1. Mn$_4$NF$_5$ (#2): r2SCAN+U calculated band gap E$_g$ 1.4 eV
2. RbSmTe$_2$ (#166): GGA-PBEsol f → unoccupied band transition energy within Hubbard-I 6.6 eV
3. beta-K2SO4-type barium orthosilicate: HSE calculated band gap E$_g$ 6.4 eV
4. Zr$_2$CoAl$_3$ (#166): GGA-PBE magnetic moment 0.0 μ_B/atom
5. RbAg2F7 (C2): a learned potential, on a structure that the potential relaxed and DFT didn't V$_{MLIP}$ (MLIP-relaxed geometry, not DFT-relaxed) 16.37 A^3/atom, energy of formation ΔE$_f$ from a machine-learned interatomic potential at the geometry optimized with that potential rather than DFT -1.373 eV per atom, machine-learned force field energy above the hull of competing phases (MLFF-optimised geometry, not optimised by DFT) 39 meV per atom
6. NaFe2OsO6 (R3): r2SCAN+rVV10 magnetic moment 0.7 μ_B/atom
7. LiFeS$_2$ (#160): r²SCAN largest site-resolved magnetic moment 3.46 μB, magnetisation μ$_{0M}$ 0.00 T, magnetic energy difference ΔE = E$_{other}$ − E$_{FM}$ (lowest-energy other order) -250 meV per magnetic atom
8. Y$_4$IrGe$_3$ (#25): r²SCAN ΔE$_f$ -0.9 eV per atom
9. ZrMn$_4$Ga$_2$Sn (#139): r2SCAN+rVV10 mass density 7.34 g/cm³, cohesive energy E$_c$ 3.80 eV per atom, density of states at the Fermi level 0.46 per eV per atom
10. NaMn$_2$HO$_2$ (#36): HSE calculated lowest direct bandgap 3.71 eV
11. CoPtO$_4$ (#31): r²SCAN (remark: the magnetic order is undecided) largest site-resolved magnetic moment 0.53 μB, magnetisation μ$_{0M}$ 0.20 T, absolute value of the spin polarization at E$_F$ 97 %, magnetic energy difference ΔE = E$_{other}$ − E$_{FM}$ (lowest-energy other order) 4 meV per magnetic atom
12. VFe$_2$Ru (#216): r²SCAN largest site-resolved magnetic moment 3.04 μB, magnetisation μ$_{0M}$ 1.12 T, absolute value of the spin polarization at E$_F$ 34 %, magnetic energy difference ΔE = E$_{other}$ − E$_{FM}$ (lowest-energy other order) 88 meV per magnetic atom
13. Mg2Ni3O8 (R-3m), no spin: r2SCAN+U mass density 4.67 g/cm³
14. Os2MnGa (Fm-3m): r²SCAN largest site-resolved magnetic moment 2.79 μB, magnetisation μ$_{0M}$ 0.00 T, absolute value of the spin polarization at E$_F$ 0.0 %, magnetic energy difference ΔE = E$_{other}$ − E$_{FM}$ (lowest-energy other order) -25 meV per magnetic atom
15. CuPt-ordered GaAs$_{0.5}$P$_{0.5}$: r2SCAN+rVV10 mass density 4.79 g/cm³, decomposition energy (negative if stable) 10 meV per atom, cohesive energy E$_c$ 3.64 eV per atom
16. Rb$_2$In$_3$ (#139): r2SCAN+rVV10 magnetic moment 0.0 μ_B/atom
17. K2NaAlP2 (Ibam): r2SCANh calculated band gap E$_g$ 2.6 eV
18. SrIn$_2$S$_4$ (strontium indium sulfide) (#166): HSE average volume per atom 28 A^3/atom [measured: SrIn2S4 (Fddd): volume 25.66 Å³/atom (diffraction)]
19. KNa$_2$CrO$_4$ (#121): r2SCAN+U mass density 2.83 g/cm³, decomposition energy (negative if stable) 2 meV per atom
20. Ti$_4$NiBe (#65): r2SCAN+rVV10 magnetic moment 0.0 μ_B/atom
21. Li$_2$SrThO$_4$ (#26): r²SCAN mass density 5.69 g/cm³, decomposition energy (negative if stable) 66 meV per atom, cohesive energy E$_c$ 5.78 eV per atom
22. ScCo$_3$C (#194): r²SCAN largest site-resolved magnetic moment 1.12 μB, magnetisation μ$_{0M}$ 0.02 T, absolute value of the spin polarization at E$_F$ 4 %, magnetic energy difference ΔE = E$_{other}$ − E$_{FM}$ (lowest-energy other order) -11 meV per magnetic atom
23. Rb$_3$AgO (#221): HSE magnetic moment 0.0 μ_B/atom
24. NiSbO$_4$ (#65): r²SCAN largest site-resolved magnetic moment 1.00 μB, magnetisation μ$_{0M}$ 0.19 T, absolute value of the spin polarization at E$_F$ 100 %, magnetic energy difference ΔE = E$_{other}$ − E$_{FM}$ (lowest-energy other order) 13 meV per magnetic atom